At the HSE06 level, GeSiCSn in No. 24 (-1% uniaxial strain along [010]) shows an a-axis length of 5.172 Å, a b-axis length of 5.290 Å, a lattice parameter c of 10.36 Å, a density ρ of 5.424 g/cm3, a mean nearest-neighbour distance of 2.127 Å and a shortest C nearest-neighbour distance of 1.931 Å.
According to HSE06+D3(BJ), tin monoxide in No. 31 (+3.6% shear strain between [001] and [010]) (remark: doubtful: the differences between the cells may be largely numerical noise or rounding) has a CBM effective mass of 0.34 m0.
According to GGA-PBEsol, Ti3TaTl2C2 in No. 156 (at 1.5 GPa) has a mean atomic volume of 14.9 Å^3/atom.
At the r²SCAN level, Pb2AgCuS2F2 in No. 115 shows a mean atomic volume of 18.1 Å^3/atom.
According to PBE0, Ag5HCl4 in No. 139 (on the lattice of Na5HCl4) has a calculated minimum direct band gap of 2.958 eV.
According to evGW0@r²SCAN, C2Br3N in Cmc21 (at 3 GPa) has a calculated VBM–CBM gap of 5.45 eV.
At the SevenNet-l3i5 (machine-learned potential) level, NbAs6O12 in R-3 shows an elastic modulus C44 of 4.87 GPa, a Voigt-Reuss-Hill Poisson ratio ν_VRH of 0.034, a polycrystalline longitudinal sound velocity of 1.651 km/s, a polycrystalline transverse sound velocity of 1.147 km/s and an elastic-constant Debye temperature TD of 143.8 K.
According to PET-OMat-S (machine-learned potential), Fe7Al2 in No. 164 has an E_form of -0.19 eV/atom.
According to r²SCAN, VTaSe4 in No. 13 (remark: doubtful: the cells may be in different spin or electronic states, so their differences needn't come from the stated change) has an average DOS within approximately ±0.4 eV of the Fermi level of 0.430 states/eV per atom.
According to HSE06, KRb5Ag2Br4 in No. 12 (-0.75% uniaxial strain along [100]) has an a-axis length of 8.576 Å, a b-axis length of 15.13 Å, a lattice parameter c of 8.661 Å, a density ρ of 3.147 g/cm3, a mean nearest-neighbour distance of 3.464 Å and a shortest Rb nearest-neighbour distance of 3.449 Å.
According to SevenNet-l3i5 (machine-learned potential), Pd2Sn3 in No. 194 (-4.5% biaxial strain in the (10-10) plane, other dimensions held) has a strain energy Es of 55.70 meV/atom and a mean in-plane stress (negative in compression) of -10.20 GPa.
At the EAM (force field) level, TiPt7 in No. 139 (remark: without LO-TO splitting) shows a top zone-centre optical mode of 240 cm^-1.
According to r²SCAN, Cu4ZnHgGe2S2Se6 in No. 8 (+3% biaxial strain in the (001) plane, other dimensions held) has a mean nearest-neighbour distance of 2.388 Å, a shortest Zn nearest-neighbour distance of 2.432 Å and a longest Zn–neighbour distance in the first coordination sphere of 2.562 Å.
At the HSE06 level, Mg3CdZn2Se6 in Cm shows a calculated VBM–CBM gap of 2.72 eV.
According to PBEsol+D3(BJ), CsBe4As3 in No. 123 has a calculated VBM–CBM gap of 0.77 eV.
According to GW (G0W0 from r²SCAN), Mg2CdZnS4 in No. 156 (+2.4% biaxial strain in the (0001) plane) has a calculated minimum direct band gap of 3.346 eV.
At the HSE06 level, Lu6O3N2 in No. 12 (+1.5% biaxial strain in the (100) plane) shows an average DOS within approximately ±0.4 eV of the Fermi level of 0.293 states/eV per atom.
As measured, Ga2O3 (C2/m) has a band gap of 4.8 eV. At the PBE0@PBE level, CaIrO3-type Ga2O3 in Cmcm shows a calculated VBM–CBM gap of 3.83 eV.
At the SevenNet-l3i5 (machine-learned potential) level, GeRhF6 in No. 148 shows a lowest zone-center optical phonon frequency (negative if imaginary) of 138.3 cm^-1.
According to HSE06+D3(BJ), C3I6 in No. 2 (on the lattice of C3Br6) has a calculated minimum direct band gap of 1.207 eV.
At the HSE06+D3(BJ) level, HfZrVTe6 in No. 8 (spins alternating (010) planes) shows a magnetic moment of 0.00 μB/atom.
When Ba2IrO4 (I4/mmm) is measured, the band gap is 0.11 eV (film, 295 K, optical absorption edge). According to rSCAN, Ba2IrO4 in No. 139 (+2% biaxial strain in the (001) plane, other dimensions held) has a calculated VBM–CBM gap of 0.00 eV.
At the HSE06 level, CdPb4SeTe4 in No. 44 (remark: doubtful) shows a CBM effective mass of 0.19 m0.
According to LDA, zirconium disulfide in No. 29 has a mean atomic volume of 19.0 Å^3/atom.